tetragonal Sc$_2$InN$_3$ (I4/mmm, no. 139), +1.2% uniaxial strain along [001]
functional: GGA-PBEsol
v$_t$ (polycrystal): 4.722 km/s
Debye temperature derived from elastic moduli: 685.5 K

trigonal InGaAlP$_3$ (P3m1, no. 156)
functional: GGA-PBEsol
volume per atom: 21.9 Å³/atom

fluorite-type SrCl2 (Fm-3m), +2% biaxial strain in the (001) plane
functional: PBE+D3(BJ)
remark: without LO-TO splitting
highest-frequency Γ mode without LO–TO splitting: 186 1/cm

trigonal BeZnS$_2$ (P3m1, no. 156)
functional: GGA-PBEsol
CBM effective mass: 0.46 m₀

inverse perovskite Sr$_3$NSb
functional: PET-MAD-S 1.6 (machine-learned potential)
directionally averaged lattice thermal conductivity κ$_L$ at 300 K: 2.529 W/m-K
Tr(κ$_L$)/3 at 300 K with zero isotopic mass variance: 2.536 W/m-K

LuN2 (Fm-3m)
functional: GGA-PBE
N(E) within ~0.2 eV of E$_F$: 1.232 states/eV per atom
average v$_F$: 3.526 10⁵ m/s

cubic NaAu$_2$Sb (Fm$\bar{3}$m, no. 225)
functional: SevenNet-l3i5 (machine-learned potential)
lowest q = 0 optical phonon frequency ν$_{opt}$ (minus sign if imaginary): 18.04 1/cm

trigonal Rb$_2$PtC$_2$ (P$\bar{3}$m1, no. 164), on the lattice of Cs2PtC2
functional: WC
calculated direct gap E$_g$,dir: 0.999 eV

Ga2SeS (R3m)
functional: LDA
calculated direct gap E$_g$,dir: 1.069 eV

trigonal WAlN$_2$ (P3m1, no. 156)
functional: GGA-PBE
remark: doubtful: it includes the strain energy of another functional's geometry
E$_{form}$: -0.67 eV/atom

cubic ordered ZnTe$_{0.25}$Se$_{0.75}$ (P$\bar{4}$3m, no. 215)
functional: Stillinger-Weber (force field)
volume per atom: 24.3 Å³/atom

rhombohedral ordered In$_{0.5}$Ga$_{0.5}$N (R3m, no. 160)
functional: PET-OMAD-S (machine-learned potential)
compression modulus: 148 GPa

rhombohedral InBPSb (R3m, no. 160), +3% biaxial strain in the (0001) plane, other dimensions held
functional: optB88-vdW
calculated direct gap E$_g$,dir: 0.227 eV

tetragonal BAl$_2$P$_2$As (I$\bar{4}$m2, no. 119)
functional: GGA-PBEsol
theoretical density: 3.109 g cm⁻³
average nearest-neighbor distance: 2.229 Å
lattice constant a: 3.642 Å
unit-cell parameter c: 16.24 Å
average of the 4 shortest interatomic distances from the B site: 2.106 Å

AlB2-type tantalum diboride (P6/mmm, no. 191)
functional: TPSS
calculated band-gap energy: 0.00 eV
experiment: band gap = 0 eV (metallic, no gap)

fcc gold
functional: GGA-PBE
elastic stiffness constant C$_{44}$: 30.20 GPa
Poisson's ratio (Hill): 0.432
aggregate compressional wave velocity V$_P$: 3.083 km/s
v$_t$ (polycrystal): 1.064 km/s
Debye temperature derived from elastic moduli: 137.8 K
experiment: C44 = 41.5 GPa (fcc, single crystal, 298 K, adiabatic), Poisson's ratio = 0.44 (annealed), longitudinal speed of sound = 3240 m/s (293 K, hard-drawn), transverse speed of sound = 1200 m/s (293 K, hard drawn), Debye temperature = 165 K (fcc)

trigonal ordered Ge$_{0.75}$Si$_{0.25}$ (P3m1, no. 156), -4.5% biaxial strain in the (0001) plane
functional: GFN1-xTB (tight binding)
volume per atom: 22.3 Å³/atom

antifluorite disodium selenide, +1% biaxial strain in the (001) plane
functional: r2SCAN+D3(BJ)
calculated band-gap energy: 2.68 eV

hexagonal molybdenum monophosphide (P$\bar{6}$m2, no. 187), at 4 GPa
functional: GGA-PBEsol
volumetric strain: -1.640 %

Heusler ZrNi$_2$Ga (Fm$\bar{3}$m, no. 225)
functional: GGA-PBEsol
N(E) within ~0.2 eV of E$_F$: 0.790 states/eV per atom
average v$_F$: 3.219 10⁵ m/s

body-centered tetragonal indium metal, +0.5% biaxial strain in the (001) plane
functional: GGA-PBEsol
theoretical density: 7.426 g cm⁻³
average nearest-neighbor distance: 3.276 Å
perpendicular strain ε$_⊥$ along the (001) normal: -0.690 %
experiment: unstrained In (face-centred tetragonal, I4/mmm): density = 7.3 g/cm³ (293 K)

cubic HfPtSi (F$\bar{4}$3m, no. 216)
functional: PET-OMat-S (machine-learned potential)
E$_{form}$: -1.02 eV/atom

zinc-blende BP (F-43m)
functional: GFN1-xTB (tight binding)
CBM effective mass: 0.52 m₀
experiment: electron mass = 0.67 m_e (zincblende, 300 K)

magnesite (MgCO3) (R-3c)
functional: GGA-PBEsol
shear modulus (VRH average): 67.32 GPa
VRH Young's modulus: 168.7 GPa
elastic stiffness constant C$_{11}$: 257.6 GPa
elastic stiffness constant C$_{12}$: 76.60 GPa
elastic stiffness constant C$_{13}$: 60.97 GPa
elastic stiffness constant C$_{33}$: 150.3 GPa
experiment: shear modulus = 68 GPa (Voigt-Reuss-Hill average of ultrasonic constants), Young's modulus = 169.7 GPa (magnesite), C11 = 259 GPa (ultrasonic), C12 = 75.6 GPa (ultrasonic), C13 = 58.8 GPa (magnesite, 298 K), C33 = 153.7 GPa (Brillouin spectroscopy)

vacancy-ordered double perovskite rubidium hexachlorotitanate(IV) (Fm$\bar{3}$m, no. 225)
functional: GGA-PBEsol
remark: without LO-TO splitting
highest-frequency Γ mode without LO–TO splitting: 332 1/cm

AlB2-type vanadium diboride
functional: r²SCAN
e-ph resistivity at 300 K (I ∥ ab): 9.308 μΩ-cm
phonon-limited resistivity along the c axis at 300 K: 6.518 μΩ-cm
λ: 0.319
electron mean free path at 300 K: 9.428 nm
experiment: resistivity = 16 μΩ cm (AlB2 type, 293 K), resistivity = 13 μΩ cm (295 K, handbook value)

tetragonal AgRh (P4/mmm, no. 123)
functional: GGA-PBEsol
N(E) within ~0.4 eV of E$_F$: 1.292 states/eV per atom
spin polarisation of the electronic states near the Fermi level: -21.55 %
maximum local spin moment: 0.569 μ_B

greenockite (cadmium monosulfide), +0.5% biaxial strain in the (0001) plane
functional: Stillinger-Weber (force field)
strain energy per atom: 0.535 meV per atom
half-trace of the in-plane stress tensor (compression negative): 0.683 GPa

anatase-type tin(IV) oxide (I4$_1$/amd, no. 141)
functional: PET-OMAD-S (machine-learned potential)
total energy with respect to the rutile-type structure: 76.81 meV per atom

rock-salt YSe (Fm-3m)
functional: PET-OMAD-S (machine-learned potential)
volume per atom: 23.0 Å³/atom
experiment: volume = 23.19 Å³/atom (diffraction)

orthorhombic MoTiGe$_2$Si$_2$ (F222, no. 22)
functional: r²SCAN
compression modulus: 156 GPa

NaCl-type scandium monophosphide
functional: PET-OMAD-S (machine-learned potential)
compression modulus: 101 GPa